Q: What does PET-OMat-S (machine-learned potential) give for LiFeS2 (C2/m, monoclinic) (remark: not the ground state)?
A: The shear modulus (VRH average) is 32.74 GPa, the aggregate Young's modulus Y (VRH) is 86.57 GPa, the maximum zone-centre phonon frequency ω_max of the modelled cell is 329.8 cm⁻¹, the Poisson's ratio (Hill) is 0.322, the longitudinal sound velocity vl (polycrystalline) is 5.818 km/s and the polycrystalline transverse sound velocity is 2.981 km/s.

Q: What does PET-OMat-S (machine-learned potential) give for HfMoN2 (P-3m1, trigonal)?
A: The shear modulus (VRH average) is 155.1 GPa, the aggregate Young's modulus Y (VRH) is 391.4 GPa, the elastic stiffness constant C11 is 411.2 GPa, the elastic stiffness constant C12 is 114.4 GPa, the elastic stiffness constant C13 is 237.5 GPa and the elastic stiffness constant C33 is 574.0 GPa.

Q: What does SevenNet-l3i5 (machine-learned potential) give for MnCoPt3Ni3 (P-4m2, tetragonal)?
A: The shear modulus (VRH average) is 84.86 GPa, the aggregate Young's modulus Y (VRH) is 224.6 GPa, the elastic stiffness constant C11 is 290.9 GPa, the elastic stiffness constant C12 is 174.3 GPa, the elastic stiffness constant C13 is 179.7 GPa and the elastic stiffness constant C33 is 259.9 GPa.

Task: estimate the DFT-PBEsol result for zinc-blende SiC.
Answer: shear modulus (VRH average) 187.1 GPa, aggregate Young's modulus Y (VRH) 437.8 GPa, ΔE (vs. P63mc phase) 1.13 meV per atom, Poisson's ratio (Hill) 0.170 and calculated Vickers hardness (empirical relation) 28.25 GPa
Measurements on SiC (F-43m) find a shear modulus of 192 GPa (zinc blende (3C, beta), quoted earlier experiment), a Young's modulus of 430 GPa (β, cubic), a Poisson's ratio of 0.17 (β) and a Vickers hardness of 34 GPa.

Q: What does GFN1-xTB (tight binding) give for wurtzite Si0.5Ge0.5?
A: The shear modulus (VRH average) is 37.59 GPa, the aggregate Young's modulus Y (VRH) is 96.76 GPa and the ΔE (vs. Imm2 phase) is 25.30 meV per atom.

Q: What does SevenNet-l3i5 (machine-learned potential) give for Sn2TiZrO6 (P4/mmm)?
A: The shear modulus (VRH average) is 72.44 GPa, the aggregate Young's modulus Y (VRH) is 189.2 GPa, the elastic stiffness constant C11 is 260.3 GPa, the elastic stiffness constant C12 is 137.6 GPa, the elastic stiffness constant C13 is 95.73 GPa and the elastic stiffness constant C33 is 282.3 GPa.

Task: estimate the PET-OMat-S (machine-learned potential) result for LuCoFeO4 (R3m, rhombohedral).
Answer: shear modulus (VRH average) 56.93 GPa, aggregate Young's modulus Y (VRH) 151.7 GPa, elastic stiffness constant C11 236.2 GPa, elastic stiffness constant C12 121.9 GPa, elastic stiffness constant C13 111.4 GPa and elastic stiffness constant C33 199.4 GPa

Q: What does MACE-MPA-0 (machine-learned potential) give for BiSb (Fm-3m, cubic)?
A: The shear modulus (VRH average) is 20.62 GPa, the aggregate Young's modulus Y (VRH) is 53.64 GPa and the ΔE (vs. P21/m phase) is 18.86 meV per atom.

Task: estimate the DFT-PBEsol result for ordered In0.75Al0.25P (Pmm2, orthorhombic).
Answer: shear modulus (VRH average) 35.15 GPa, aggregate Young's modulus Y (VRH) 90.57 GPa, Poisson's ratio (Hill) 0.288, calculated Vickers hardness (empirical relation) 5.308 GPa and longitudinal sound velocity vl (polycrystalline) 5.254 km/s

Task: estimate the MACE-MPA-0 (machine-learned potential) result for VTaC2 (P-6m2, hexagonal).
Answer: shear modulus (VRH average) 175.7 GPa, aggregate Young's modulus Y (VRH) 449.8 GPa, elastic stiffness constant C11 581.4 GPa, elastic stiffness constant C12 192.1 GPa, elastic stiffness constant C13 254.9 GPa and elastic stiffness constant C33 498.1 GPa

Task: estimate the SevenNet-0 (machine-learned potential) result for HfTa2Nb2N5 (I4mm).
Answer: shear modulus (VRH average) 106.7 GPa, aggregate Young's modulus Y (VRH) 287.8 GPa, elastic stiffness constant C11 444.2 GPa, elastic stiffness constant C12 290.5 GPa, elastic stiffness constant C13 226.8 GPa and elastic stiffness constant C33 480.5 GPa

Q: What does DFT-PBEsol give for Ti2Si3C5 (P3m1, trigonal)?
A: The shear modulus (VRH average) is 89.87 GPa, the aggregate Young's modulus Y (VRH) is 234.0 GPa, the elastic stiffness constant C11 is 366.1 GPa, the elastic stiffness constant C12 is 110.1 GPa and the elastic stiffness constant C13 is 115.6 GPa.

Q: What does Stillinger-Weber (force field) give for ordered Zn0.8Hg0.2S (I-4m2, tetragonal)?
A: The shear modulus (VRH average) is 20.71 GPa, the aggregate Young's modulus Y (VRH) is 56.88 GPa, the elastic stiffness constant C11 is 104.0 GPa, the elastic stiffness constant C12 is 55.28 GPa, the elastic stiffness constant C13 is 62.92 GPa and the elastic stiffness constant C33 is 102.2 GPa.

Task: estimate the PET-OMat-S (machine-learned potential) result for B1 CdO.
Answer: shear modulus (VRH average) 42.26 GPa, aggregate Young's modulus Y (VRH) 113.7 GPa, elastic stiffness constant C11 174.8 GPa, elastic stiffness constant C12 96.48 GPa, elastic stiffness constant C44 44.48 GPa and Poisson's ratio (Hill) 0.345

Task: estimate the SevenNet-0 (machine-learned potential) result for ordered PbSe0.5Te0.5 (R-3m, rhombohedral) (constrained to the Sn2SeTe lattice).
Answer: shear modulus (VRH average) 20.55 GPa, aggregate Young's modulus Y (VRH) 54.91 GPa, elastic stiffness constant C11 83.14 GPa, elastic stiffness constant C12 33.87 GPa, elastic stiffness constant C13 50.12 GPa and elastic stiffness constant C33 66.99 GPa

Q: What does DFT-r2SCAN give for full-Heusler NbFe2Al (Fm-3m, cubic)?
A: The shear modulus (VRH average) is 145.7 GPa, the aggregate Young's modulus Y (VRH) is 360.4 GPa, the elastic stiffness constant C11 is 420.1 GPa, the elastic stiffness constant C12 is 131.8 GPa and the elastic stiffness constant C44 is 146.8 GPa.

Task: estimate the SevenNet-0 (machine-learned potential) result for ilmenite-type MgGeO3 (R-3) (on the lattice of MgCoO3).
Answer: shear modulus (VRH average) 93.06 GPa, aggregate Young's modulus Y (VRH) 241.7 GPa, elastic stiffness constant C11 362.6 GPa, elastic stiffness constant C12 160.8 GPa, elastic stiffness constant C13 115.8 GPa and elastic stiffness constant C33 303.1 GPa

Task: estimate the DFT (LDA) result for cubic perovskite PbSnO3.
Answer: shear modulus (VRH average) 92.50 GPa, aggregate Young's modulus Y (VRH) 237.2 GPa, elastic stiffness constant C11 329.3 GPa, elastic stiffness constant C12 107.4 GPa and elastic stiffness constant C44 81.88 GPa

Q: What does EAM (force field) give for Cu (Fm-3m, cubic)?
A: The shear modulus (VRH average) is 47.98 GPa, the aggregate Young's modulus Y (VRH) is 129.0 GPa, the elastic stiffness constant C11 is 170.0 GPa, the elastic stiffness constant C12 is 121.8 GPa and the elastic stiffness constant C44 is 75.83 GPa.
Experiment gives Cu (Fm-3m) a shear modulus of 44.1 GPa (polycrystal, 298 K, annealed), a Young's modulus of 117 GPa (bulk material), a C11 of 168.4 GPa (fcc), a C12 of 121 GPa (single crystal, 300 K) and a C44 of 75.6 GPa (fcc, single crystal, 298 K).

Task: estimate the PET-MAD-S 1.6 (machine-learned potential) result for ordered HgS0.25Te0.75 (P-4m2, tetragonal).
Answer: shear modulus (VRH average) 11.40 GPa, aggregate Young's modulus Y (VRH) 31.35 GPa, elastic stiffness constant C11 64.23 GPa, elastic stiffness constant C12 23.64 GPa, elastic stiffness constant C13 37.30 GPa and elastic stiffness constant C33 49.70 GPa

Task: estimate the PET-MAD-S 1.6 (machine-learned potential) result for Cs2PtH3F3 (Fmm2, orthorhombic).
Answer: shear modulus (VRH average) 7.29 GPa, aggregate Young's modulus Y (VRH) 19.28 GPa, Poisson's ratio (Hill) 0.323, longitudinal sound velocity vl (polycrystalline) 2.382 km/s, polycrystalline transverse sound velocity 1.218 km/s and Debye temperature (elastic) 150.8 K

Q: What does SevenNet-0 (machine-learned potential) give for CdInAlO4 (R3m, rhombohedral)?
A: The shear modulus (VRH average) is 34.88 GPa, the aggregate Young's modulus Y (VRH) is 96.93 GPa, the elastic stiffness constant C11 is 191.5 GPa, the elastic stiffness constant C12 is 110.0 GPa, the elastic stiffness constant C13 is 119.7 GPa and the elastic stiffness constant C33 is 246.4 GPa.

Task: estimate the vdW-DF-cx result for antifluorite Mg2Sn (Fm-3m, cubic).
Answer: shear modulus (VRH average) 29.63 GPa, aggregate Young's modulus Y (VRH) 72.33 GPa, elastic stiffness constant C11 78.07 GPa, elastic stiffness constant C12 25.74 GPa, elastic stiffness constant C44 32.18 GPa and Poisson's ratio (Hill) 0.221
As measured, it has a shear modulus of 34.2 GPa (single crystal, isotropic average of measured single-crystal elastic constants), a C11 of 82.4 GPa (sound velocities), a C12 of 20.8 GPa (sound velocities) and a C44 of 36.6 GPa (300 K).

Task: estimate the DFT-PBE result for spinel MgIn2O4 (Fd-3m, cubic).
Answer: shear modulus (VRH average) 58.48 GPa, aggregate Young's modulus Y (VRH) 152.7 GPa, elastic stiffness constant C11 189.5 GPa, elastic stiffness constant C12 101.4 GPa and elastic stiffness constant C44 70.73 GPa